Simulation summary

- cubic Laves phase NbCo2, +3% biaxial strain in the (001) plane: PET-OMat-S (machine-learned potential) mean atomic volume 13.1 Å³ per atom [observed: unstrained NbCo2 (Fd-3m): volume = 12.95 Å³/atom (diffraction)]
- AlNi in R-3m, on the lattice of AlCu: AM05 net magnetic moment μ 0.00 μB/atom
- In3NAs2 in Immm: SCAN mean atomic volume 19.4 Å³ per atom
- Mg2CuO3 in Immm, +1.6% uniaxial strain along [010]: MACE-MPA-0 (machine-learned potential) mean atomic volume 9.7 Å³ per atom
- zirconium germanate in P4/nbm: HSE03 calculated electronic band gap 5.09 eV
- Pt3PdGeSi3 in Pm, -1% biaxial strain in the (100) plane: PBEsol mean atomic volume 15.0 Å³ per atom
- GaSbSe3, two-dimensional crystal, +1% biaxial strain in its plane: LDA calculated electronic band gap 0.00 eV
- LiZnAlF6 in P312: PW91 B_0 85 GPa